{"compound": "Hg4S3Te3Zn2", "space_group": "P3m1, trigonal", "method": "r²SCAN", "cell volume per atom [A^3/atom]": 28.4}
{"compound": "Ag4Ni5", "space_group": "I4/m, tetragonal", "method": "SevenNet-l3i5 (machine-learned potential)", "cell volume per atom [A^3/atom]": 14.5}
{"compound": "AgCu4Sn", "space_group": "F-43m, cubic", "method": "PBEsol", "cell volume per atom [A^3/atom]": 13.9}
{"compound": "Ba5Mg", "space_group": "C2/m", "method": "r²SCAN", "cell volume per atom [A^3/atom]": 57.9}
{"compound": "Co3Ir2Si5", "space_group": "C2/m, monoclinic", "method": "PBEsol", "cell volume per atom [A^3/atom]": 11.8}
{"compound": "TeZn", "space_group": "Pnma, orthorhombic", "system": "pressure: 2 GPa", "method": "r²SCAN", "cell volume per atom [A^3/atom]": 27.7, "experiment": "TeZn (F-43m) at ambient pressure: volume = 28.22 Å³/atom (diffraction)"}
{"compound": "AgF6Hf", "space_group": "P4/mmm, tetragonal", "system": "ordered P4/mmm structure with 67% unlike-atom pairs", "method": "PBEsol", "cell volume per atom [A^3/atom]": 18.4}
{"compound": "rock-salt CaO", "space_group": "Fm-3m", "method": "MACE-MPA-0 (machine-learned potential)", "cell volume per atom [A^3/atom]": 14.1, "experiment": "volume = 13.97 Å³/atom (293 K, diffraction)"}
{"compound": "Co3Si", "space_group": "P6_3/mmc, hexagonal", "system": "+1% strain applied along the [0001] axis", "method": "BEEF-vdW", "cell volume per atom [A^3/atom]": 10.6}
{"compound": "C5CuFeN6O", "space_group": "I4mm, tetragonal", "system": "(110) in-plane biaxial strain of +0.8%", "method": "PBEsol", "cell volume per atom [A^3/atom]": 19.5}
{"compound": "C18H10S4", "space_group": "P-1", "system": "at 2 GPa", "method": "r2SCAN+D3(BJ)", "cell volume per atom [A^3/atom]": 10.6}
{"compound": "CuRuSi2", "space_group": "P4/mmm", "method": "r²SCAN", "cell volume per atom [A^3/atom]": 12.7}
{"compound": "HgO6Si2Zn", "space_group": "P3m1, trigonal", "method": "MACE-MPA-0 (machine-learned potential)", "cell volume per atom [A^3/atom]": 11.0}
{"compound": "B1 NY", "system": "(111) in-plane biaxial strain of -1%", "method": "MACE-MPA-0+D3(BJ) (machine-learned potential)", "cell volume per atom [A^3/atom]": 14.3, "experiment": "unstrained NY (Fm-3m): volume = 14.65 Å³/atom (diffraction)"}
{"compound": "LiOPTi", "space_group": "Pmma, orthorhombic", "method": "PBEsol", "cell volume per atom [A^3/atom]": 14.3}
{"compound": "LuO6SbZn2", "space_group": "R3, rhombohedral", "method": "PBEsol", "cell volume per atom [A^3/atom]": 11.7}